Simulation summary

Tersoff (force field) gives Si7C in P3m1 (+1.6% uniaxial strain along [11-20], other dimensions held) an elastic strain energy of 2.264 meV/atom and a uniaxial tensile stress (negative in compression) of 2.574 GPa.
DFT-PBEsol gives orthorhombic WSn₃O₈ in Pmmm a calculated E_gap of 0.00 eV.
DFT (LDA) predicts that L12 HfAl3 in Pm-3m has a density of states within about 0.2 eV of the Fermi energy of 0.447 states/eV per atom.
DFT-r2SCAN gives tetragonal Co₂Pt₃Si₁₀ in I4/mmm (at 4.5 GPa) a density of states within about 0.4 eV of the Fermi energy of 0.156 states/eV per atom.
MACE-MPA-0 (machine-learned potential) predicts that PdPtNi2O4 in C2/m has a bulk elastic modulus of 133 GPa.
HSE06@PBE gives trigonal GaAlAs₂ in P3m1 (+1.5% biaxial strain in the (0001) plane) a calculated E_gap of 1.33 eV.
vdW-DF-cx gives orthorhombic CdHgSSe in Pmm2 a volume of 26.7 A^3/atom.
rev-vdW-DF2 gives Ge2ZnO3 in P4mm a calculated density of 4.789 g/cc, a ⟨d_NN⟩ of 2.041 Å, a unit-cell parameter a of 3.730 Å, a c-axis lattice parameter of 12.89 Å and a ⟨d⟩ from the Ge site to its 4 NNs of 2.108 Å.
r2SCAN+rVV10 gives monoclinic HfSeTe in C2/m (-1.5% uniaxial strain along [010]) a DOS at the Fermi level of 0.099 states/eV per atom.
PET-OMat-S (machine-learned potential) gives rhombohedral SnSi₇ in R3 (-4.5% biaxial strain in the (11-20) plane) an elastic strain energy of 36.99 meV/atom and a mean in-plane stress (negative in compression) of -6.958 GPa.
DFT-r2SCAN predicts that an ultrathin sheet of HfSnS₄ has an ionization potential of 6.96 eV.
PBE+D3(BJ) predicts that InGaS2 in P-6m2 (-1.2% uniaxial strain along [0001]) has a volume of 23.4 A^3/atom.
DFT-r2SCAN predicts that monoclinic ZrTi₃Si₂Ge₂ in Pm (-0.5% biaxial strain in the (001) plane) has a density of states within about 0.2 eV of the Fermi energy of 0.362 states/eV per atom, an elastic strain energy of 0.698 meV/atom and a mean in-plane stress (negative in compression) of -1.301 GPa.
PET-OMat-S (machine-learned potential) gives orthorhombic TaVNbCN₂ in Amm2 (+3% biaxial strain in the (010) plane) a volume of 11.4 A^3/atom.
DFT-PBE gives orthorhombic TaNb₅P₆ in Imm2 (-2.4% biaxial strain in the (010) plane) a density of states within about 0.4 eV of the Fermi energy of 0.234 states/eV per atom, an elastic strain energy of 18.86 meV/atom and a mean in-plane stress (negative in compression) of -7.921 GPa.
DFT-PBEsol gives trigonal Zr₂TiN₃ in P-3m1 a density of states within about 0.2 eV of the Fermi energy of 0.339 states/eV per atom, a Hill-averaged shear modulus G_H of 168.5 GPa, a VRH-averaged elastic modulus E of 419.3 GPa, a second-order elastic constant C11 of 481.4 GPa, a second-order elastic constant C12 of 144.8 GPa and a second-order elastic constant C13 of 188.4 GPa.
PET-OMat-S+D3(BJ) (machine-learned potential) gives AgAuTe in Cmcm (-4.5% uniaxial strain along [001]) (remark: doubtful: it relaxed to a cell whose proportions differ from the given one's by over 8%; without LO-TO splitting) a highest optical phonon frequency at Γ of 183 cm⁻¹.
DFT-PBEsol predicts that rhombohedral In₃ScO₆ in R3 (-2.25% biaxial strain in the (0001) plane) has an elastic strain energy of 13.16 meV/atom and a mean in-plane stress (negative in compression) of -7.318 GPa.
DFT-PBEsol predicts that monoclinic Ta₅TiC₆ in C2/m (+1.2% biaxial strain in the (001) plane) has a unit-cell parameter a of 13.79 Å, a b-axis lattice constant of 3.167 Å, a c-axis lattice parameter of 6.217 Å, a calculated density of 12.90 g/cc, a ⟨d_NN⟩ of 2.209 Å and a min. Ti–1NN distance of 2.205 Å.
DFT-r2SCAN predicts that an ultrathin sheet of Sc₂BiSbSe₄Te₂ has a hole effective mass m_h* harmonically averaged over directions of 0.416 m₀.
DFT-PBEsol gives orthorhombic In₃PAsSb in Imm2 an enthalpy of formation of -0.13 eV atom⁻¹.
DFT-PBEsol predicts that orthorhombic CdCl₂ in Pnnm (on the lattice of CaCl2) (remark: without LO-TO splitting) has a highest optical phonon frequency at Γ of 241 cm⁻¹.
Measurements on unstrained Cd0.5Ca0.5O (alloy, Fm-3m) find an optical gap of 2.83 eV. HSE06@PBE predicts that tetragonal CaCdO₂ in P4/mmm (+3.6% biaxial strain in the (001) plane, other dimensions held) has a calculated E_gap of 1.37 eV.
SevenNet-l3i5 (machine-learned potential) predicts that tetragonal Hf₂CN in P4/mmm (on the lattice of Ti2CN) has a Hill-averaged shear modulus G_H of 254.8 GPa, a VRH-averaged elastic modulus E of 661.6 GPa, a second-order elastic constant C11 of 866.0 GPa, a second-order elastic constant C12 of 522.8 GPa, a second-order elastic constant C13 of 233.3 GPa and a second-order elastic constant C33 of 1207 GPa.